| crystal | space group | case | lab value | functional | result |
|---|---|---|---|---|---|
| Al4Te2SeS | P3m1 | (0001) in-plane biaxial strain of +1.5% | - | PBE+D3 | computed min. direct gap 1.072 eV |
| NaCu3O2 | R-3m | at 2.5 GPa | - | vdW-DF | computed min. direct gap 1.237 eV |
| VPO5 | C2/m | - | - | HSE03 | computed min. direct gap 3.315 eV |
| AlGaB4N6 | Pm | (001) in-plane biaxial strain of -1% | - | HSE06@PBE | computed min. direct gap 4.148 eV |
| Cd2SSe | P-6m2 | +2.4% biaxial strain in the (0001) plane | - | HSE06 | computed min. direct gap 0.619 eV |
| 2H-CuInO2 | P63/mmc | +3.6% biaxial strain in the (0001) plane | - | GGA-PBE | computed min. direct gap 0.489 eV |
| Sn3S2Se | C2/m | +2% uniaxial strain along [001], other dimensions held | - | HSE06@PBE | computed min. direct gap 0.726 eV |
| GaAlO3 | Pmn2_1 | +1% (001) biaxial strain, out-of-plane dimension fixed | GaAlO3 (alloy, R-3c): band gap = 6.45 eV (film, XPS energy-loss onset) | HSE06@PBE | computed min. direct gap 4.309 eV |
| ordered Mg0.5Zn0.5O | P3m1 | - | Mg0.5Zn0.5O (alloy, P63mc): band gap = 4.5 eV (film) | PBE0@PBE | computed min. direct gap 4.329 eV |
| rhombohedral BiFeO3 | - | at 4.5 GPa | BiFeO3 (rhombohedrally distorted perovskite, R3c) at ambient pressure: ordered moment = 4.11 μB (single crystal, for Fe) | HSE06 | computed min. direct gap 3.347 eV; largest on-site spin moment 4.119 Bohr magnetons |
| B3 ZnO | - | under uniaxial strain of -3% in the [111] direction | unstrained ZnO (zinc blende, F-43m): band gap = 3.27 eV | WC | computed min. direct gap 0.570 eV |
| LiGaAs2O7 | C2 | - | - | HSE06 | computed min. direct gap 4.779 eV |
| WMo3S4Se4 | P3m1 | - | - | HSE06@PBE | computed min. direct gap 1.846 eV |
| GeAsSe | - | 2D form, both in-plane lattice constants changed by +2% | - | HSE06+D3(BJ) | computed min. direct gap 2.632 eV |
| Mg5ZnO6 | C2/m | (010) in-plane biaxial strain of -0.75% | - | GGA-PBE | computed min. direct gap 3.546 eV |
| TaSbO5 | Pm | - | - | GW (G0W0@PBE) | computed min. direct gap 3.336 eV |
| SrZn2P2 | P-3m1 | +4.5% shear strain between [11-20] and [0001] | unstrained SrZn2P2 (P-3m1): smallest direct gap = 1.89 eV (powder, diffuse reflectance) | r²SCAN | computed min. direct gap 1.273 eV |
| ScInAlN3 | I4mm | under uniaxial strain of +2% in the [110] direction | - | GW (G0W0@PBE) | computed min. direct gap 2.120 eV |
| wurtzite CuI | P6_3mc | - | CuI (F-43m): band gap = 3.12 eV | GW (G0W0@PBEsol) | computed min. direct gap 2.006 eV |
| InGaTe2 | - | sheet | - | rSCAN | computed min. direct gap 1.732 eV |
| ZnV2O6 | C2 | at 15 GPa | ZnV2O6 (C2/m) at ambient pressure: smallest direct gap = 2.6 eV (powder, diffuse reflectance) | HSE06+D3(BJ) | computed min. direct gap 3.533 eV |
| AlB3N4 | Imm2 | - | - | HSE06 | computed min. direct gap 4.172 eV |
| ScN | P6_3/mmc | +1.5% (0001) biaxial strain, out-of-plane dimension fixed | unstrained ScN (rock-salt, Fm-3m): smallest direct gap = 2.1 eV | GW (G0W0@PBE) | computed min. direct gap 2.172 eV |
| CsTlCl3 | Fm-3m | - | - | GLLB-SC | computed min. direct gap 2.224 eV |